When monoclinic VTiGeSi₃ (C2) is calculated with revPBE, the mean density of states in a window of roughly ±0.2 eV centred on EF is 0.349 states/eV per atom. We ran DFT (LDA) on hexagonal IrCo₃ (P-6m2) and found that its mean density of states in a window of roughly ±0.2 eV centred on EF is 1.344 states/eV per atom, its avg. Fermi velocity vF is 2.588 10⁵ m/s, its spin polarisation of the electronic states near the Fermi level is 6.65 % and its maximum local spin moment is 1.603 μB. We ran DFT (LDA) on hexagonal CrCuAs (P-62m) (remark: not the ground state) and found that its mean density of states in a window of roughly ±0.2 eV centred on EF is 0.474 states/eV per atom, its spin polarisation of the electronic states near the Fermi level is 34.94 % and its maximum local spin moment is 3.746 μB. When hexagonal Ti₄CrAlN₂ (P-6m2) (uniaxial strain ε = +1% along [0001]) is calculated with WC, the mean density of states in a window of roughly ±0.2 eV centred on EF is 0.648 states/eV per atom, the spin polarisation of the electronic states near the Fermi level is 1.03 % and the maximum local spin moment is 2.484 μB. When tetragonal CaGaN (P4/nmm) (-0.8% (001) biaxial strain) is calculated with DFT (LDA), the mean density of states in a window of roughly ±0.2 eV centred on EF is 0.142 states/eV per atom, the E(ε) − E(0) is 1.216 meV/atom and the average in-plane normal stress (+ tensile, − compressive) is -1.624 GPa. Experiment gives unstrained V2O3 (R-3c) an ordered moment of 1.2 μB (for V). We ran DFT-PBE on corundum-type V₂O₃ (R-3c) (uniaxial strain ε = -1% along [1-100]) and found that its mean density of states in a window of roughly ±0.2 eV centred on EF is 0.928 states/eV per atom, its maximum local spin moment is 1.061 μB, its E(ε) − E(0) is 0.585 meV/atom and its axial stress under uniaxial loading (tensile positive) is -1.820 GPa. We ran AM05 on rhombohedral VNbCSi (R3m) and found that its mean density of states in a window of roughly ±0.2 eV centred on EF is 0.896 states/eV per atom and its avg. Fermi velocity vF is 3.499 10⁵ m/s. We ran vdW-DF-C09 on rhombohedral NbTaTe₄ (R3m) (at 1.5 GPa) and found that its mean density of states in a window of roughly ±0.2 eV centred on EF is 0.848 states/eV per atom. We ran rev-vdW-DF2 on orthorhombic PdAuSn₈ (C222) (-0.75% (001) biaxial strain) and found that its mean density of states in a window of roughly ±0.2 eV centred on EF is 0.404 states/eV per atom. Measurements on W (Im-3m) find a shear modulus of 160.2 GPa (295 K, Voigt-Reuss-Hill average of ultrasonic elastic constants), a Young's modulus of 415 GPa (polycrystal, annealed, 99.5 wt% W), a C11 of 501 GPa (cubic, single crystal, 293 K) and a C12 of 198 GPa (bcc). We ran DFT-PBEsol on W (Im-3m) and found that its mean density of states in a window of roughly ±0.2 eV centred on EF is 0.462 states/eV per atom, its avg. Fermi velocity vF is 8.222 10⁵ m/s, its modulus of rigidity (Hill average) is 157.7 GPa, its VRH Young's modulus is 407.4 GPa, its elastic stiffness c11 is 548.6 GPa and its elastic stiffness c12 is 213.8 GPa. We ran DFT-PBE on orthorhombic BaSrAs (Imm2) and found that its mean density of states in a window of roughly ±0.2 eV centred on EF is 0.468 states/eV per atom. We ran DFT-PBEsol on AgCu2In (F-43m) (at 6 GPa) and found that its mean density of states in a window of roughly ±0.2 eV centred on EF is 0.258 states/eV per atom and its avg. Fermi velocity vF is 13.04 10⁵ m/s. We ran PW91 on monoclinic WMoSi₄ (C2/m) ([001]–[010] shear strain: +4.5%) and found that its mean density of states in a window of roughly ±0.2 eV centred on EF is 0.082 states/eV per atom. When tetragonal La₂ZnTiO₆ (P4/mmm) is calculated with DFT-PBE, the mean density of states in a window of roughly ±0.2 eV centred on EF is 0.052 states/eV per atom. When hexagonal Ta₂Mo₃C₅ (P-6m2) is calculated with revTPSS, the mean density of states in a window of roughly ±0.2 eV centred on EF is 0.420 states/eV per atom. When a 2D slab of ReMoSe₄ is calculated with DFT-PBEsol, the mean density of states in a window of roughly ±0.2 eV centred on EF is 0.425 states/eV per atom. We ran PBE+D3 on rhombohedral PbSnNCl (R3m) and found that its mean density of states in a window of roughly ±0.2 eV centred on EF is 0.198 states/eV per atom. We ran DFT-PBEsol on trigonal HfSeTe (P3m1) and found that its mean density of states in a window of roughly ±0.2 eV centred on EF is 0.231 states/eV per atom and its avg. Fermi velocity vF is 4.321 10⁵ m/s. When trigonal CrTiMoN₃ (P3m1) is calculated with RPBE, the mean density of states in a window of roughly ±0.2 eV centred on EF is 0.460 states/eV per atom, the spin polarisation of the electronic states near the Fermi level is -20.47 % and the maximum local spin moment is 2.066 μB. We ran DFT-PBEsol on orthorhombic TaNbVN₃ (Amm2) and found that its mean density of states in a window of roughly ±0.2 eV centred on EF is 0.142 states/eV per atom. When orthorhombic HfSi (Cmmm) (with the lattice vectors of TiSi) is calculated with DFT-PBEsol, the mean density of states in a window of roughly ±0.2 eV centred on EF is 0.326 states/eV per atom and the avg. Fermi velocity vF is 6.891 10⁵ m/s. When AuCd (Pm-3m) is measured, the C11 is 90.3 GPa (bcc, ordered, single crystal), the C12 is 82.9 GPa (bcc, ordered, single crystal) and the C44 is 43.9 GPa (bcc, single crystal, ordered). When B2 AuCd is calculated with DFT-PBEsol, the mean density of states in a window of roughly ±0.2 eV centred on EF is 0.248 states/eV per atom, the avg. Fermi velocity vF is 15.31 10⁵ m/s, the elastic stiffness c11 is 116.9 GPa, the elastic stiffness c12 is 116.8 GPa, the elastic stiffness c44 is 51.64 GPa and the modulus of rigidity (Hill average) is 16.52 GPa. When hexagonal ZnGeN₂ (P-6m2) is calculated with LDA (VWN), the mean density of states in a window of roughly ±0.2 eV centred on EF is 0.408 states/eV per atom. We ran DFT-PBE on PtAuCu2Zn4 (Pmmm) and found that its mean density of states in a window of roughly ±0.2 eV centred on EF is 0.275 states/eV per atom.